DFT results

## Hf2MoWO10 [Cm, No. 8]
DFT (PBE) results
atomic volume: 14.0 Å³/atom

## MgIn3 [R-3m]
PET-OMAD-S (machine-learned potential) results
atomic volume: 23.8 Å³/atom

## YVSi2 [Pmc21]
DFT (PBE) results
atomic volume: 17.4 Å³/atom

## 4H hexagonal silver
MACE-MPA-0 (machine-learned potential) results
atomic volume: 18.0 Å³/atom
measured: volume = 18.04 Å³/atom (diffraction)

## ordered Mg0.5Zn0.5O [Cm, No. 8]
SevenNet-0 (machine-learned potential) results
atomic volume: 12.3 Å³/atom

## ordered Mg0.25Zn0.75O [Cm, No. 8]
SevenNet-l3i5 (machine-learned potential) results
atomic volume: 12.4 Å³/atom

## NiCu3 [Pmmm, No. 47]
EAM (force field) results
atomic volume: 11.7 Å³/atom

## Pb3GeSe4 [I4/mmm]
DFT-LDA results
atomic volume: 25.9 Å³/atom

## monoclinic dicopper tin trisulfide
PET-MAD-S 1.6 (machine-learned potential) results
atomic volume: 20.0 Å³/atom
measured: volume = 20.06 Å³/atom (293 K, diffraction)

## rutile titanium dioxide [P4_2/mnm, No. 136]
Buckingham (force field) results
atomic volume: 10.1 Å³/atom
measured: volume = 10.40 Å³/atom (diffraction)

## YInSSe2 [R3m]
PET-OMat-S+D3(BJ) (machine-learned potential) results
atomic volume: 25.5 Å³/atom

## ordered Sn0.2Si0.8C [I-4m2, No. 119]
DFT (PBE) results
atomic volume: 11.6 Å³/atom

## ordered Si0.5Ge0.5O2 [C222_1, No. 20]
DFT (PBEsol) results
atomic volume: 14.6 Å³/atom

## VSn3O8 [Immm]
DFT (PBEsol) results
atomic volume: 11.6 Å³/atom

## Na8TiSiO8 [P1]
SevenNet-0 (machine-learned potential) results
atomic volume: 13.9 Å³/atom

## WTiO4 [I-4m2, No. 119]
DFT-LDA results
atomic volume: 10.6 Å³/atom

## TaP [P-6m2]
PET-OMat-S (machine-learned potential) results
atomic volume: 15.9 Å³/atom

## PtCuAl4 [Cmme, No. 67]
PET-OMat-S (machine-learned potential) results
atomic volume: 15.8 Å³/atom

## Ga2Al2N3P [P3m1, No. 156]
MACE-MPA-0 (machine-learned potential) results
atomic volume: 13.0 Å³/atom

## rock-salt cesium fluoride [Fm-3m, No. 225]
PET-MAD-S 1.6 (machine-learned potential) results
atomic volume: 27.2 Å³/atom
measured: volume = 27.11 Å³/atom (diffraction)

## HfThSi2O8 [I-4m2]
LAK results
atomic volume: 12.2 Å³/atom

## Al6Ga2P7Sb [Cm, No. 8]
DFT (PBE) results
atomic volume: 21.9 Å³/atom

## Mo3CrN4 [P-6m2, No. 187]
PET-OMat-S (machine-learned potential) results
atomic volume: 9.6 Å³/atom

## Ba2TiNbO6 [Fm-3m, No. 225]
MACE-MPA-0 (machine-learned potential) results
atomic volume: 13.8 Å³/atom